## Sn2Se3S, two-dimensional crystal
DFT-LDA results
remark: doubtful: the cell and its end members may not have kept one structure
mixing energy relative to isostructural SnS2 and SnSe2 sheets: 4.429 meV per atom

## U2N2Te (No. 164), neutral missing U atom, 30 atoms per supercell, pure elements as reference
rVV10 results
defect formation enthalpy ΔH_f: 3.72 eV

## calcium nickel gallium silicide Ca2Ni3GaSi4 (No. 21), Co atom occupying a Ni lattice site (4-fold site), 1/9 substitution
mBEEF results
average DOS within approximately ±0.4 eV of the Fermi level: 0.419 states/eV per atom

## V5Al2C3 (R-3m), neutral C interstitial, 40-atom cell, from the pure elements
DFT (PBEsol) results
defect formation enthalpy ΔH_f: 2.04 eV

## CdZnO2 (P2), Ga substituting for Cd (site 2 of 2), 1 in 6
r2SCAN meta-GGA results
lattice parameter along the a axis: 4.759 Å
length of lattice vector b: 4.842 Å
c: 7.508 Å
mean dopant-site bond length (CN = 4): 1.906 Å
ΔV_atom/V_atom: -2.042 %

## titanium tantalum niobium carbide TiTaNb3C4 (No. 8)
OFR2 results
average DOS within approximately ±0.4 eV of the Fermi level: 0.419 states/eV per atom

## CdZnSSe (No. 25), neutral missing Zn atom (site 3 of 3), 24 atoms/cell
r2SCAN meta-GGA results
theoretical width of the largest electronic gap close to E_F: 1.572 eV
theoretical gap between the highest occupied and lowest unoccupied levels: 0.000 eV
measured: Cd0.5Zn0.5S0.5Se0.5 (wurtzite, P63mc): band gap = 2.45 eV (film, 300 K, optical transmission)

## PtAg3 intermetallic (No. 221), Zn atom occupying a Pt lattice site, 1/8 substitution
optB88-vdW results
remark: doubtful: it includes the strain energy of another functional's geometry
substitutional energy: -0.23 eV

## Ta3Ru intermetallic (No. 225)
r2SCAN+SOC results
remark: doubtful: it includes the strain energy of another functional's geometry
formation energy: -0.24 eV per atom

## Ir3Cu2 (R-3m), (10-11) surface, 9.2 Å film
r2SCAN meta-GGA results
E_surf: 2.60 J/m²

## Zr3S5Te (No. 157), two-dimensional crystal, 2 layers thick
HSE06+D3 results
energy of cleavage: 0.23 J/m²

## Ni6AuCu2Sn3 intermetallic (No. 139), neutral missing Ni atom (8-fold site), 24 atoms per supercell, pure elements as reference
r2SCAN meta-GGA results
defect formation enthalpy ΔH_f: 0.11 eV

## Pb2SeTe (No. 59), (100)-oriented surface, d_slab = 17.7 Å
PET-OMat-S (machine-learned potential) results
E_surf: 0.26 J/m²

## Ga6Al2N5As3 (No. 1), neutral missing Al atom (next to 2 N), 32 atoms/cell
r2SCAN meta-GGA results
average DOS within approximately ±0.4 eV of the Fermi level: 0.095 states/eV per atom

## Ba3AlN3 (P63/m), neutral Al vacancy, 42-atom cell
r2SCAN meta-GGA results
average outward breathing displacement of the defect's nearest neighbours: 0.634 Å
maximum host-atom displacement: 0.661 Å

## ScZrRuCo intermetallic (No. 216), (110)-oriented surface, d_slab = 11.2 Å
HSE06 hybrid DFT results
theoretical bandgap energy: 0.00 eV

## SrGe2I6, sheet
DFT (PBEsol) results
ionization potential: 6.04 eV

## Cu7Zn intermetallic (No. 225), neutral Zn-on-Cu antisite (next to 10 Cu and 2 Zn), Cu-rich environment, 32 atoms per supercell
r2SCAN meta-GGA results
defect formation enthalpy ΔH_f: 0.13 eV

## Nb3WCN3 (No. 156)
HSE06 hybrid DFT results
average DOS within approximately ±0.2 eV of the Fermi level: 0.075 states/eV per atom

## Hf4MoC3N2 (R-3m), neutral Hf vacancy (site 1 of 2), 30-atom cell
SG4 results
average DOS within approximately ±0.4 eV of the Fermi level: 0.230 states/eV per atom

## Li2BaSiTe4 (No. 121)
PBEsol+D3(BJ) results
theoretical width of the largest electronic gap close to E_F: 0.701 eV
theoretical gap between the highest occupied and lowest unoccupied levels: 0.701 eV

## FePtCu intermetallic (No. 44), (100)-oriented surface, d_slab = 4.0 Å
HSE06 hybrid DFT results
remark: doubtful: it includes the strain energy of another functional's geometry
E_surf: 1.85 J/m²

## titanium vanadium silicide Ti3VSi8 (No. 5), Al atom occupying a Si lattice site (site 5 of 6), 1/24 substitution
BEEF-vdW results
remark: doubtful: it includes the strain energy of another functional's geometry
substitutional energy: -0.01 eV

## LuCo3 intermetallic (No. 12), Ni atom occupying a Co lattice site (site 2 of 3), 1/27 substitution
DFT (PBEsol) results
substitutional energy: -0.20 eV

## rubidium sodium lead arsenide RbNaPb2As2 (No. 156)
HISS results
theoretical bandgap energy: 0.56 eV

## clinocervantite (antimony(III,V) oxide), (001)-oriented surface, d_slab = 9.1 Å
r2SCAN meta-GGA results
remark: doubtful: it includes the strain energy of another functional's geometry
E_surf: 1.45 J/m²

## wolframite indium orthoniobate, Ge atom occupying a Nb lattice site, 1/4 substitution
OFR2 results
total spin magnetic moment of the cell: 1 μ_B
largest single-site spin moment (m_max): 0.286 μ_B

## MgCN2 (magnesium carbodiimide) (No. 194), (11-20)-oriented surface, d_slab = 8.1 Å
r2SCAN+rVV10 results
ionization potential: 5.33 eV

## cesium chromium selenide CsCrSe2 (No. 166), (11-20)-oriented surface, d_slab = 3.9 Å
r2SCAN+rVV10 results
total magnetic moment per atom: 0.75 μB per atom

## VCr3 intermetallic (No. 123), neutral missing Cr atom (next to 8 Cr), Cr-rich environment, 32 atoms per supercell
rVV10 results
remark: doubtful: it includes the strain energy of another functional's geometry
defect formation enthalpy ΔH_f: 3.63 eV

## WTiMo2S8 (Pmm2), Re substituting for Mo (site 2 of 2), 1 in 4
PET-OMAD-S (machine-learned potential) results
remark: doubtful: it includes the strain energy of another functional's geometry
substitutional energy: 0.33 eV

## SrPt2GaAl intermetallic (No. 119), (100)-oriented surface, d_slab = 6.3 Å
HSE06 hybrid DFT results
theoretical bandgap energy: 0.00 eV